Sc2S3 [#70], substitutional Li on the Sc site (Li_Sc) (site 1 of 2), 1 in 16 by DFT-HSE06 (remark: doubtful: the moment doesn't fit the electron count, so bands are partly filled on this k-mesh) -> calculated maximum bandgap in the neighbourhood of the Fermi energy 1.737 eV, calculated ε(lowest unoccupied) − ε(highest occupied) 0.000 eV, total magnetic moment per cell 1 Bohr magnetons, maximum spin magnetic moment on a single atom 0.085 Bohr magnetons; vs experimental value: undoped Sc2S3 (Fddd): band gap 2.53 eV (powder, diffuse reflection spectroscopy)
K3HfTa2O9 [#164], substitutional W on the Ta site (W_Ta), 1 in 6 by DFT-r2SCAN (remark: doubtful) -> ΔE_sub 0.47 eV
Co5GaBC [#44] by DFT-HSE06 (remark: doubtful: it relaxed to a cell whose proportions differ from the given one's by over 8%) -> N(E) within ~0.4 eV of E_F 0.175 states/eV per atom, near-E_F spin polarization 27.30 %, maximum spin magnetic moment on a single atom 2.103 Bohr magnetons, energy relative to the composition-weighted average of Co5GaB2 and Co5GaC2 in their Immm forms 1.949 meV/atom
NiPtF6 [#148], neutral Ni-site vacancy (V_Ni), 32-atom cell by DFT-PBEsol -> total magnetic moment per cell 8.002 Bohr magnetons, maximum spin magnetic moment on a single atom 1.648 Bohr magnetons